Rb2PbO3 (Pnma) | r2SCAN | ΔH_f: -1.35 eV/atom
orthorhombic Hf3BN2 (Immm) | r2SCAN | ΔH_f: -1.57 eV/atom
rhombohedral SrPbAl4O2(BO3)4 (R-3) | r2SCAN | ΔH_f: -2.87 eV/atom
IrP2O6 (C2/c) | r²SCAN+rVV10 | ΔH_f: -1.79 eV/atom
Gd3Co (Pnma) | r2SCAN | ΔH_f: -0.01 eV/atom
antifluorite Rb2Se (Fm-3m) | r2SCAN | ΔH_f: -1.26 eV/atom
triclinic Ca16La7Sb8AsO48 (P1) | r²SCANh | ΔH_f: -2.78 eV/atom
Sc2WRe3 (P63/mmc) | r2SCAN | ΔH_f: -0.30 eV/atom
hexagonal NaZr6Ti3Nb6N12S6 (P-62m) | r2SCAN | ΔH_f: -1.62 eV/atom
Ti2CoNi2Ga (P-3m1) | r2SCAN | ΔH_f: -0.50 eV/atom
α-WB | r2SCAN | ΔH_f: -0.38 eV/atom [experiment: formation enthalpy = -66.1 kJ/mol (tetragonal, 298 K)]
orthorhombic Zr3Sb (Cmcm) | r2SCAN | ΔH_f: -0.52 eV/atom
Cs2MgSiS4 (C2) | HSE06 | ΔH_f: -1.35 eV/atom
delafossite YCuO2 (R-3m) | optB86b-vdW | ΔH_f: -2.53 eV/atom
tetragonal TiAl3 (I4/mmm) | r2SCAN | ΔH_f: -0.44 eV/atom [experiment: TiAl3 (DO22, I4/mmm): formation enthalpy = -146.4 kJ/mol (298 K)]
monoclinic PbPt4Te3 (Pm) | r²SCAN-L | ΔH_f: -0.31 eV/atom
orthorhombic Ti5Si4 (Pnma) | r2SCAN | ΔH_f: -0.81 eV/atom [experiment: Ti5Si4 (P41212): formation enthalpy = -683 kJ/mol (mass spectrometry)]
trigonal Na2Al2O(BO3)2 (P-31c) | r2SCAN | ΔH_f: -2.77 eV/atom
scheelite-type LuVO4 | r2SCAN | ΔH_f: -3.23 eV/atom
K3Ta3Si2O13 (P-62m) | HSE06 | ΔH_f: -2.82 eV/atom
monoclinic Li9Ti20N30 (C2/m) | r2SCAN | ΔH_f: -1.58 eV/atom
NiPdAl2Si2 (P-4m2) | r2SCAN | ΔH_f: -0.53 eV/atom
monoclinic Ba3SnSi2O8 (C2) | r2SCAN | ΔH_f: -2.91 eV/atom
tetragonal Rb2AsI5 (I4mm) | r²SCAN+rVV10 | ΔH_f: -0.94 eV/atom
hexagonal BaHgSe (P6_3/mmc) | r²SCAN+rVV10 | ΔH_f: -1.50 eV/atom
orthorhombic WIr8Tl (Cmmm) | r2SCAN | ΔH_f: -0.04 eV/atom
triclinic Pb2Sc4GeO12 (P-1), no spin | r2SCAN | ΔH_f: -2.58 eV/atom
monoclinic Lu2TeSIBr (P2_1/m) | HSE06 | ΔH_f: -1.87 eV/atom
monoclinic Er9Zr2Co2Ni6Bi11 (C2) | r²SCAN+rVV10 | ΔH_f: -0.73 eV/atom
rhombohedral Si2AsH4 (R-3) | r²SCANh | ΔH_f: -0.02 eV/atom
triclinic Hf3Zr9O23 (P1) | r2SCAN | ΔH_f: -3.67 eV/atom
Mg2Be4GaAl3N8 (P-3m1) | r2SCAN | ΔH_f: -1.20 eV/atom